Computed values

MgZnO2 (#156), -1% uniaxial strain along [0001] by PBEsol (remark: without LO-TO splitting) => ω_max(Γ) 538 cm^-1
SnSiO4 (#5) by SevenNet-l3i5 (machine-learned potential) => lowest Γ-point phonon frequency excluding acoustic modes (imaginary reported as negative) -43.36 cm^-1
Cs4Br3Cl (#229) by PBEsol => theoretical smallest direct gap 4.568 eV
WMoN2 (#44), -0.5% uniaxial strain along [010] by MACE-MPA-0 (machine-learned potential) => volume per atom 9.9 Å³ per atom
Hf3SnO8 (#15) by r2SCANh (remark: doubtful: it includes the strain energy of another functional's geometry) => total-energy difference E − E(ordered Amm2) -5.187 meV/atom
Al2PAs (#160), +0.75% biaxial strain in the (11-20) plane by HSE06@PBE => theoretical smallest direct gap 2.934 eV
Ca2SnO4 (#55) by PBE+D3 => volume per atom 13.4 Å³ per atom [expt.: volume 13.02 Å³/atom (diffraction)]
La2Cl3Br3 (#6), +3.6% shear strain between [010] and [001] by PBE (remark: doubtful) => orientationally averaged effective hole mass (harmonic average) 1.032 m_0
YAlO3 (#9) by MACE-MPA-0 (machine-learned potential) => lowest Γ-point phonon frequency excluding acoustic modes (imaginary reported as negative) 138.2 cm^-1
Ta8Nb2Ge5 (#12) by SevenNet-0 (machine-learned potential) => volume per atom 18.0 Å³ per atom
Ni2AuInSb (#156), on the lattice of Ni2CuInSb by PBEsol => average DOS within approximately ±0.2 eV of the Fermi level 0.383 states/eV per atom
GeSi2N4 (#6), at 6 GPa by PBEsol => orientationally averaged effective hole mass (harmonic average) 1.138 m_0